DFT results

* Cd3ZnS2Te2 (space group P3m1): r2SCAN volume per atom 28.3 Å3/atom
* ordered Cd₀.₅Hg₀.₅Se (space group #74): r2SCAN volume per atom 23.8 Å3/atom
* lead(IV) oxide (space group #62): MACE-MPA-0 (machine-learned potential) volume per atom 13.9 Å3/atom; vs measured: PbO2 (P42/mnm): volume = 13.88 Å³/atom (diffraction)
* ordered Mg₀.₅Cd₀.₅Te (space group #115): SevenNet-0 (machine-learned potential) volume per atom 35.4 Å3/atom
* Chevrel-phase Mo₃Te₄: r2SCAN0 volume per atom 25.9 Å3/atom; vs measured: volume = 24.94 Å³/atom (293 K, diffraction)
* Co2RhNi2Al5 (space group Amm2): PBEsol volume per atom 11.9 Å3/atom
* HfZrI4Cl2 (space group C2), -1% biaxial strain in the (001) plane: rev-vdW-DF2 volume per atom 33.8 Å3/atom
* K₂CdSiTe₄ (space group #121), biaxially strained by +2% in the (110) plane: PBEsol volume per atom 32.8 Å3/atom
* LuScMn₄C₄ (space group #22), biaxially strained by +2.4% in the (001) plane: HSE06 volume per atom 10.9 Å3/atom
* Co₆LiZnGa₄ (space group #139), biaxially strained by -0.5% in the (100) plane: PBEsol volume per atom 11.2 Å3/atom
* Cu₂FeAlO₄ (space group #164): PET-OMat-S (machine-learned potential) volume per atom 10.4 Å3/atom
* ordered Hf₀.₂₅Ti₀.₇₅Se₂ (space group #12), biaxially strained by +0.75% in the (001) plane: GFN1-xTB (tight binding) (remark: doubtful: it relaxed to a cell whose proportions differ from the given one's by over 8%) volume per atom 20.6 Å3/atom